ErPt2Sn (P63/mmc): theory against experiment

Volume. Experiment gives 19.58 Å³/atom (diffraction). Calculations give 19.79 Å³/atom with r2SCAN meta-GGA.